Calculated properties

With DFT (PBEsol), we obtain for HfCoGe₂Si₂ (R3m) a V/N of 15.9 A^3/atom.
Calculations on Rb₂Zn₂OSe₂ (C2/m) with DFT (PBEsol) yield an electron effective mass m* of 0.21 m₀.
Calculations on HfMoSn (I4mm) with DFT (r2SCAN) yield a theoretical Eg of 0.00 eV.
Calculations on NbV₂Al (I4/mmm) with RPA@r2SCAN yield an E_form of -0.13 eV per atom.
Calculations on Hg₂SnGeP₄ (I-4) (cell parameters taken from Hg₂SnSiP₄) with N12 yield a theoretical minimum direct band gap of 0.340 eV.
Calculations on NiZn₂Al₆ (P-62m) with r2SCAN+rVV10 yield a V/N of 14.8 A^3/atom.
Calculations on Na2PtIBr5 (P1) with PET-MAD-S 1.6+D3(BJ) (machine-learned potential) yield a V/N of 28.4 A^3/atom.
With r2SCAN+rVV10, we obtain for Mg₂Pb₂SeTe₃ (P-4m2) an electron effective mass m* of 0.64 m₀.
With DFT (r2SCAN), we obtain for Ti₃MoNi₂ (P4/mmm) a density of states within about 0.4 eV of the Fermi energy of 1.023 states/eV per atom.
Calculations on rutile GeO₂ with DFT (LDA) yield a V/N of 9.4 A^3/atom. As measured, it has a volume of 9.21 Å³/atom (diffraction).
Calculations on Ba₄Hf₃O₁₀ (I4/mmm) with PET-OMat-S (machine-learned potential) (remark: without LO-TO splitting) yield a maximum zone-center phonon frequency (no LO-TO splitting) of 682 cm-1.
With DFT (r2SCAN), we obtain for SnSiO₄ (Cmmm) (shear strain of +3% between the [001] and [010] directions) (remark: without LO-TO splitting) a maximum zone-center phonon frequency (no LO-TO splitting) of 860 cm-1.
Calculations on Sc₄GaN₅ (Immm) with OFR2 yield a V/N of 11.0 A^3/atom.
With DFT (PBEsol), we obtain for RuS₂ (P4₂/mnm) an E_form of -0.37 eV per atom. Experiment gives RuS2 (Pa-3) a formation enthalpy of -0.711 eV/atom (298 K).
Calculations on LiZrRuAs (F-43m) with DFT (PBEsol) yield a harmonic mean of the directional hole effective masses of 0.639 m₀, a Hill shear modulus of 64.80 GPa, a Young's modulus (Voigt–Reuss–Hill average) of 170.4 GPa, a second-order elastic constant C11 of 208.9 GPa and a second-order elastic constant C12 of 125.9 GPa.
Calculations on VMo2 (I4/mmm) with DFT (LDA) yield a density of states within about 0.2 eV of the Fermi energy of 0.546 states/eV per atom and a ⟨vF⟩ of 6.647 10⁵ m/s.